Formula	Space group	expt.	Theory	Result
hexagonal LaAu5	P6/mmm, no. 191	-	DFT (PBEsol)	density 15.19 g/cm³; mean distance to the nearest neighbour 2.850 Å; lattice constant a 5.511 Å; lattice constant c 4.669 Å; mean distance from the La site to its 18 nearest neighbours 3.468 Å
CsCl-type MnRh	-	a = 3.044 Å	DFT (PBEsol)	density 9.824 g/cm³; mean distance to the nearest neighbour 2.588 Å; lattice constant a 2.988 Å; mean distance from the Mn site to its 8 nearest neighbours 2.588 Å
VCo5Ga6	Immm	-	DFT (r2SCAN)	density 8.726 g/cm³; mean distance to the nearest neighbour 2.472 Å; lattice constant a 4.073 Å; lattice constant b 5.845 Å; lattice constant c 12.21 Å; mean distance from the V site to its 8 nearest neighbours 2.570 Å
orthorhombic KTlCdSnSe4	I222, no. 23	-	DFT (r2SCAN)	density 5.700 g/cm³; mean distance to the nearest neighbour 2.792 Å; lattice constant a 6.984 Å; lattice constant b 8.111 Å; lattice constant c 8.129 Å; mean distance from the Se site to its 2 nearest neighbours 2.633 Å
FeCoRuGe	R3m	-	DFT (r2SCAN)	density 9.565 g/cm³; mean distance to the nearest neighbour 2.533 Å
orthorhombic PtPdHgIn	Pmmm, no. 47	-	DFT (r2SCAN)	density 14.52 g/cm³; mean distance to the nearest neighbour 2.850 Å; mean distance from the Hg site to its 12 nearest neighbours 2.937 Å
rhombohedral Zr3CO	R-3, no. 148	-	DFT (r2SCAN)	density 6.718 g/cm³; mean distance to the nearest neighbour 2.278 Å; lattice constant a 5.702 Å; lattice constant c 15.89 Å; mean distance from the C site to its 6 nearest neighbours 2.291 Å
cubic TiPtNiMg	F-43m, no. 216	-	DFT (r2SCAN)	density 9.323 g/cm³; mean distance to the nearest neighbour 2.662 Å; lattice constant a 6.147 Å; mean distance from the Mg site to its 12 nearest neighbours 2.799 Å
hexagonal LiVTe2	P63/mmc, no. 194	-	DFT (PBEsol)	density 6.234 g/cm³; mean distance to the nearest neighbour 2.731 Å; lattice constant a 3.631 Å; lattice constant c 14.61 Å; mean distance from the V site to its 6 nearest neighbours 2.680 Å
orthorhombic Al2GaP3	Immm, no. 71	-	DFT (r2SCAN)	density 3.673 g/cm³; mean distance to the nearest neighbour 2.519 Å; lattice constant a 3.592 Å; lattice constant b 5.055 Å; lattice constant c 10.79 Å; mean distance from the Al site to its 6 nearest neighbours 2.525 Å
Cs2BaZn2Te4	C2/m	-	DFT (PBEsol)	density 5.088 g/cm³; mean distance to the nearest neighbour 2.963 Å; lattice constant a 17.76 Å; lattice constant b 4.551 Å; lattice constant c 9.032 Å; β of the conventional cell 111.0 °
monoclinic HfV2N3	P21/m, no. 11	-	DFT (PBEsol)	density 9.327 g/cm³; mean distance to the nearest neighbour 2.023 Å; lattice constant a 5.298 Å; lattice constant b 2.973 Å; lattice constant c 7.288 Å; β of the conventional cell 90.55 °
cubic Sr2NCl	Fd-3m, no. 227	-	hybrid DFT (HSE06)	density 4.075 g/cm³; mean distance to the nearest neighbour 2.753 Å; lattice constant a 11.36 Å; mean distance from the Cl site to its 6 nearest neighbours 3.056 Å
rhombohedral Y5O	R-3m, no. 166	-	DFT (r2SCAN)	density 4.768 g/cm³; mean distance to the nearest neighbour 2.995 Å; lattice constant a 3.557 Å; lattice constant c 43.91 Å; mean distance from the O site to its 6 nearest neighbours 2.433 Å
tetragonal Ba2PdHg3Ga4	P-4m2, no. 115	-	DFT (r2SCAN)	density 8.630 g/cm³; mean distance to the nearest neighbour 2.879 Å; lattice constant a 4.737 Å; lattice constant c 10.82 Å; mean distance from the Hg site to its first shell of neighbours 2.744 Å
SnCu3O4	Amm2	-	DFT (PBEsol)	density 6.207 g/cm³; mean distance to the nearest neighbour 1.967 Å
hexagonal In2N	P63mc, no. 186	-	DFT (r2SCAN)	density 7.792 g/cm³; mean distance to the nearest neighbour 2.382 Å; lattice constant a 3.402 Å; lattice constant c 10.36 Å; mean distance from the In site to its 3 nearest neighbours 2.387 Å
monoclinic Sb2AsO2	C2/m, no. 12	-	r²SCAN+D3(BJ)	density 5.819 g/cm³; mean distance to the nearest neighbour 2.094 Å; lattice constant a 11.29 Å; lattice constant b 3.576 Å; lattice constant c 11.13 Å; β of the conventional cell 117.2 °
orthorhombic In2B4N3As3	Amm2, no. 38	-	r²SCAN+D3(BJ)	density 4.666 g/cm³; mean distance to the nearest neighbour 1.770 Å; lattice constant a 6.582 Å; lattice constant b 3.330 Å; lattice constant c 17.53 Å; mean distance from the In site to its first shell of neighbours 1.967 Å
Na3LaCl6	R3	-	hybrid DFT (HSE06)	density 2.488 g/cm³; mean distance to the nearest neighbour 2.789 Å; lattice constant a 7.123 Å; lattice constant c 19.17 Å; mean distance from the La site to its 6 nearest neighbours 2.797 Å
tetragonal Pt3In	I4/mmm, no. 139	Pt3In (yixunite, Pm-3m): density = 18.33 g/cm³	DFT (r2SCAN)	density 17.83 g/cm³; mean distance to the nearest neighbour 2.828 Å; lattice constant a 4.080 Å; lattice constant c 7.833 Å; mean distance from the Pt site to its 12 nearest neighbours 2.847 Å
tetragonal Hf2N2O	I4/mmm, no. 139	-	DFT (PBEsol)	density 7.829 g/cm³; mean distance to the nearest neighbour 2.012 Å; lattice constant a 3.966 Å; lattice constant c 10.81 Å; mean distance from the Hf site to its 4 nearest neighbours 2.079 Å
cubic Rb2TeI6	-	-	DFT (r2SCAN)	density 4.320 g/cm³; mean distance to the nearest neighbour 3.218 Å; lattice constant a 11.77 Å; mean distance from the I site to its first shell of neighbours 2.948 Å
orthorhombic Hf3Ga3Al2	Pmmm, no. 47	-	DFT (r2SCAN)	density 9.402 g/cm³; mean distance to the nearest neighbour 2.814 Å; lattice constant a 3.986 Å; lattice constant b 4.177 Å; lattice constant c 8.471 Å; mean distance from the Hf site to its 12 nearest neighbours 2.938 Å